Benchmark for brucite-type Mn(OH)2

Formation energy
- calculated, r2SCAN+U+rVV10: -1.466 eV/atom
- calculated, r2SCAN+U: -1.471 eV/atom
- calculated, r2SCAN+rVV10: -1.417 eV/atom
- calculated, r2SCAN meta-GGA: -1.388 eV/atom
- lab: -166.2 kcal/mol, or -1.441 eV/atom (formation enthalpy, 298 K)
- lab: -695 kJ/mol, or -1.44 eV/atom (formation enthalpy, 298 K)
- lab: -167.3 kcal/mol, or -1.451 eV/atom (formation enthalpy, pyrochroite, 298 K)

Volume
- calculated, r2SCAN meta-GGA: 8.87 Å³/atom
- calculated, r2SCAN+U: 8.97 Å³/atom
- calculated, r2SCAN+rVV10: 8.65 Å³/atom
- calculated, r2SCAN+U+rVV10: 8.75 Å³/atom
- lab: 8.20 Å³/atom (300 K, diffraction)

Density
- calculated, r2SCAN+U: 3.29 g/cm³
- calculated, r2SCAN meta-GGA: 3.33 g/cm³
- calculated, r2SCAN+rVV10: 3.41 g/cm³
- calculated, r2SCAN+U+rVV10: 3.38 g/cm³
- lab: 3.26 g/cm³
- lab: 3258 kg/m³, or 3.258 g/cm³ (trigonal, 286 K)
- lab: 3.25 g/cm³ (pyrochroite)
- lab: 3.274 g/cm³ (pyrochroite, calculated from X-ray cell)